Calculated properties

[HSE] CoSn (P63/mmc, No. 194): lowest optical phonon at the zone centre (negative if imaginary) = 147.6 cm⁻¹
[r2SCAN+D4] LiLa2CuO2S2 (P-4m2), +1.6% biaxial strain in the (100) plane (remark: without LO-TO splitting): top optical phonon = 484 cm⁻¹
[GGA-PBEsol] Mg2Hg5S7 (R3m, No. 160), shear strain of +3% between the [0001] and [1-100] directions: lowest optical phonon at the zone centre (negative if imaginary) = 15.28 cm⁻¹
[HSE] Cu5AuAs2 (I4/mmm, No. 139): calculated band gap = 1.55 eV
[GGA-PBEsol] ZnCrF6 (R-3): net moment = 0.25 μB per atom
[EAM (force field)] AgCu5 (P4/mmm, No. 123), ε_[110] = +0.75%, uniaxial (remark: without LO-TO splitting): top optical phonon = 253 cm⁻¹
[PET-OMat-S (machine-learned potential)] ordered FeSn0.5Ge0.5 (P4/mmm, No. 123) (remark: without LO-TO splitting): top optical phonon = 276 cm⁻¹
[optPBE-vdW] Ti3Ir2NiSi3 (P-62m): density of states within about 0.2 eV of the Fermi level = 0.910 states/eV per atom
[HSE] 3C-SiC (F-43m), +0.75% shear strain between [110] and [001]: calculated smallest direct gap = 5.798 eV [measured: unstrained SiC (cubic, F-43m): smallest direct gap = 6.0 eV (300 K)]
[DFT-LDA] ordered Cs0.5Rb0.5O (Imm2, No. 44) (remark: without LO-TO splitting): top optical phonon = 856 cm⁻¹
[LAK] La3YS6 (P3m1, No. 156) (remark: doubtful: it includes the strain energy of another functional's geometry): energy of formation = -2.46 eV per atom
[r2SCAN-L] Sn2PbSiO8 (Cmm2): calculated smallest direct gap = 0.700 eV
[r²SCAN] CdN2 (P6/mmm, No. 191): volume = 17.7 Å³ per atom
[GGA-PBEsol] Al2Ir (P4/mmm, No. 123): volume = 16.9 Å³ per atom
[DFT-LDA] MgAl2Se4 (I-4, No. 82): calculated smallest direct gap = 2.512 eV
[PET-MAD-S 1.6 (machine-learned potential)] KAgTe (P-6m2): bulk modulus = 27 GPa
[HSE] Hf2SiO (P63/mmc, No. 194): elastic constant C33 = 287.4 GPa, elastic constant C44 = 109.7 GPa, Poisson's ratio (Hill average) = 0.275, longitudinal speed of sound in a polycrystal = 5.117 km/s, transverse speed of sound in a polycrystal = 2.851 km/s, elastic Debye temperature = 387.5 K
[GGA-PBEsol] CaCuC2 (Amm2, No. 38): Poisson's ratio (Hill average) = 0.223, longitudinal speed of sound in a polycrystal = 6.815 km/s, transverse speed of sound in a polycrystal = 4.069 km/s, elastic Debye temperature = 574.6 K
[GGA-PBEsol] Al2BP3 (P3m1, No. 156), -1% biaxial strain parallel to (0001): energy relative to the unstrained cell = 2.186 meV/atom, mean in-plane stress, positive in tension = -2.021 GPa
[GGA-PBEsol] MgSc3FeCo (I4/mmm, No. 139): shear modulus (Hill average) = 43.09 GPa, Young's modulus (Hill average) = 109.7 GPa, highest zone-centre vibration of the computed cell = 311.9 cm⁻¹, energy of mixing from MgSc3Co2 and MgSc3Fe2 in the P4/mmm structure = -12.70 meV/atom, Poisson's ratio (Hill average) = 0.273, longitudinal speed of sound in a polycrystal = 5.616 km/s
[HSE] Mo7Ge (Pm-3, No. 200): calculated band gap = 0.00 eV
[optPBE-vdW] TaZrN (P4/nmm, No. 129), with the lattice vectors of TaMoN: density of states within about 0.2 eV of the Fermi level = 0.698 states/eV per atom
[GGA-PBEsol] MgNa2SnTe4 (I-4, No. 82): static permittivity = 10.1
[r²SCAN] 4H hexagonal silver, ε_[11-20] = +1.2%, uniaxial: mean transverse strain = -0.399 %
[DFT-LDA] YInCO (R-3m, No. 166) (remark: doubtful: it includes the strain energy of another functional's geometry): energy of formation = -1.31 eV per atom
[GGA-PBEsol] Ru2PtAg (Pmmm, No. 47): energy of formation = 0.38 eV per atom
[HSE] B1 lead selenide, pressurized to 6 GPa: calculated smallest direct gap = 0.380 eV [measured: PbSe (rocksalt, Fm-3m) at ambient pressure: smallest direct gap = 0.29 eV (300 K)]
[HSE] PbSiC (P-3m1): density of states within about 0.2 eV of the Fermi level = 0.368 states/eV per atom
[PET-OMat-S (machine-learned potential)] K2PbSnAs2 (P3m1, No. 156): volume = 33.8 Å³ per atom
[HSE] Mg2Rh3In (Cmmm), -2.25% uniaxial strain along [100] (remark: without LO-TO splitting): top optical phonon = 319 cm⁻¹
[LAK] γ''-NbNi3: volume = 12.8 Å³ per atom [measured: volume = 12.14 Å³/atom (diffraction)]
[mTASK] SrLi6F8 (R-3, No. 148): calculated smallest direct gap = 12.49 eV